{"compound": "GeBiSbTe4", "system": "nanosheet, two layers, turned 180°, Te over Ge", "method": "rev-vdW-DF2", "remark": "doubtful", "electron affinity [eV]": 5.4}
{"compound": "SnBiSbTe4", "system": "sheet, two layers, parallel, Te over Sb", "method": "PW91", "electron affinity [eV]": 4.4}
{"compound": "TaSe2", "system": "sheet, two layers, turned 180°, Se over Se", "method": "DFT (PBEsol)", "work function [eV]": 5.5}
{"compound": "WSeTe", "system": "nanosheet, two layers, turned 180°, Te over W", "method": "HSE06@PBE", "remark": "doubtful", "ionization potential [eV]": 5.5}
{"compound": "Li2AgBi", "space_group": "F-43m", "method": "PET-OMAD-S (machine-learned potential)", "volume [Å³ per atom]": 19, "measured": "volume = 19.10 Å³/atom (diffraction)"}
{"compound": "RhLaAs", "space_group": "I41md", "method": "r2SCAN meta-GGA", "energy of formation [eV per atom]": -1.3}
{"compound": "AlInP2", "space_group": "P-4m2", "method": "DFT (PBEsol)", "volume [Å³ per atom]": 23}
{"compound": "GaInAsP", "space_group": "Pmm2", "system": "1 + 1 superlattice", "method": "PBE+D3", "computed band gap [eV]": 0.4}
{"compound": "MnP-type palladium monogermanide", "method": "DFT (PBE)", "energy of formation [eV per atom]": -0.5}
{"compound": "Bi2Sn2Ni3", "space_group": "Cm", "method": "DFT (PBEsol)", "density of states within about 0.4 eV of the Fermi level [states/eV per atom]": 0.473}
{"compound": "SiTe2 (silicon ditelluride)", "system": "nanosheet, two layers, turned 180°, Te over Si", "method": "DFT-LDA", "work function [eV]": 4.9}
{"compound": "TiV2HfSi8", "space_group": "Amm2", "method": "DFT (PBEsol)", "density [g/cm³]": 5.530, "mean distance to the nearest neighbour [Å]": 2.475, "lattice constant a [Å]": 7.153, "lattice constant b [Å]": 3.501, "lattice constant c [Å]": 13.26, "mean distance from V to its 10 nearest neighbours [Å]": 2.591}